WCoB (Pnma): theory against experiment

### Volume
| source | value | notes |
|---|---|---|
| DFT-r2SCAN | 10.08 Å³/atom | calculated |
| SevenNet-0 (machine-learned potential) | 10.33 Å³/atom | calculated |
| DFT-PBE | 10.28 Å³/atom | calculated |
| the RPA on the volume (on r2SCAN's orbitals) | 10.19 Å³/atom | calculated |
| DFT-PBEsol | 10.01 Å³/atom | calculated |
| r2SCAN+rVV10 | 10.02 Å³/atom | calculated |
| experiment | 10.20 Å³/atom | diffraction |

### Density
| source | value | notes |
|---|---|---|
| r2SCAN+rVV10 | 14 g/cm³ | calculated |
| DFT-PBE | 13.65 g/cm³ | calculated |
| DFT-PBEsol | 14.02 g/cm³ | calculated |
| DFT-r2SCAN | 13.92 g/cm³ | calculated |
| experiment | 13.69 g/cm³ | - |